Simulation summary

When Cr3C2 (Cmcm) (+2.4% uniaxial strain along [010]) is calculated with HSE06, the mean atomic volume is 8.7 Å³/atom. When unstrained Cr3C2 (Pnma) is measured, the volume is 9.02 Å³/atom (diffraction).
When orthorhombic Zr3PbC (Cmcm) (+1.6% equibiaxial strain in (010)) is calculated with r²SCAN, the mean atomic volume is 19.7 Å³/atom.
When monoclinic BaWAs3 (C2/m) is calculated with r²SCAN, the mean atomic volume is 29.0 Å³/atom.
We ran MACE-MPA-0 (machine-learned potential) on Li3CeSb2 (P-3m1) and found that its mean atomic volume is 22.4 Å³/atom.
We ran Tersoff (force field) on monoclinic ordered Ge0.125Si0.875 (Cm) (+1.6% equibiaxial strain in (010)) and found that its mean atomic volume is 20.8 Å³/atom.
When cubic V3Al (Pm-3n) (+1% equibiaxial strain in (001)) is calculated with r²SCAN, the mean atomic volume is 13.7 Å³/atom.
We ran HSE06 on chalcopyrite CuAlSe2 (I-42d) (+1.5% biaxial strain in the (100) plane) and found that its mean atomic volume is 22.1 Å³/atom. In the lab, unstrained CuAlSe2 (I-42d) shows a volume of 21.54 Å³/atom (diffraction).
We ran PET-MAD-S 1.6 (machine-learned potential) on orthorhombic TaW3Cu2 (Cmmm) and found that its mean atomic volume is 14.9 Å³/atom.
We ran rVV10 on triclinic C14H4S12 (P-1) (at a pressure of 6 GPa) and found that its mean atomic volume is 12.5 Å³/atom. As measured, C14H4S12 (P-1) at ambient pressure has a volume of 15.67 Å³/atom (292 K, diffraction).
We ran GGA-PBEsol on Co2Ru4Ni6Cu3 (C2/m) (-1.5% uniaxial strain along [010]) and found that its mean atomic volume is 11.4 Å³/atom.
We ran r²SCAN on monoclinic Hg3Sn3Se4Te2 (C2/m) and found that its mean atomic volume is 27.0 Å³/atom.
We ran GGA-PBEsol on tetragonal MnCu3Al2 (P4/mmm) (remark: not the ground state) and found that its mean atomic volume is 12.8 Å³/atom.
When Co3Pt4Cu5 (P3m1) (+0.75% uniaxial strain along [11-20]) is calculated with EAM (force field), the mean atomic volume is 12.8 Å³/atom.
When perovskite cadmium metatitanate (Pnma) ([001] axis strained uniaxially by +0.8%) is calculated with r²SCAN, the mean atomic volume is 11.1 Å³/atom. When unstrained CdTiO3 (Pna21) is measured, the volume is 11.03 Å³/atom (diffraction).
When URuB4 (Cmmm) (+1% uniaxial strain along [001]) is calculated with GGA-PBEsol, the mean atomic volume is 9.9 Å³/atom.
We ran r²SCAN on orthorhombic ordered CdS0.25Se0.25Te0.5 (Cmmm) and found that its mean atomic volume is 25.1 Å³/atom.
We ran SevenNet-l3i5 (machine-learned potential) on tetragonal SrCa2NP (P4/mmm) and found that its mean atomic volume is 22.9 Å³/atom.
When Pb8S5SeTe2 (P2/m) (+3% uniaxial strain along [001]) is calculated with r²SCAN, the mean atomic volume is 29.3 Å³/atom.
We ran GGA-PBEsol on monoclinic ordered Sr0.5Ca0.5PdAl2Si (C2) (-2.4% equibiaxial strain in (100)) and found that its mean atomic volume is 18.3 Å³/atom.
When monoclinic ZnWO4 (zinc tungsten oxide) (P2/c) ([001] axis strained uniaxially by +2%) is calculated with HSE06, the mean atomic volume is 11.2 Å³/atom. When unstrained ZnWO4 (P2/c) is measured, the volume is 11.07 Å³/atom (293 K, diffraction).
When orthorhombic BaAu2P4 (Fddd) (at a pressure of 6 GPa) is calculated with r²SCAN, the mean atomic volume is 20.8 Å³/atom. Experimentally, BaAu2P4 (Fddd) at ambient pressure has a volume of 22.54 Å³/atom (293 K, diffraction).
When orthorhombic NiAu8In5 (Amm2) is calculated with SOGGA, the mean atomic volume is 17.9 Å³/atom.
We ran PET-OMat-S (machine-learned potential) on tetragonal Ce3Ni2B2N3 (I4/mmm) (+0.5% equibiaxial strain in (001)) and found that its mean atomic volume is 13.0 Å³/atom. As measured, unstrained Ce3Ni2B2N3 (I4/mmm) has a volume of 13.01 Å³/atom (diffraction).
We ran r2SCAN+D3(BJ) on triclinic CH7Ga3O (P-1) and found that its mean atomic volume is 14.7 Å³/atom.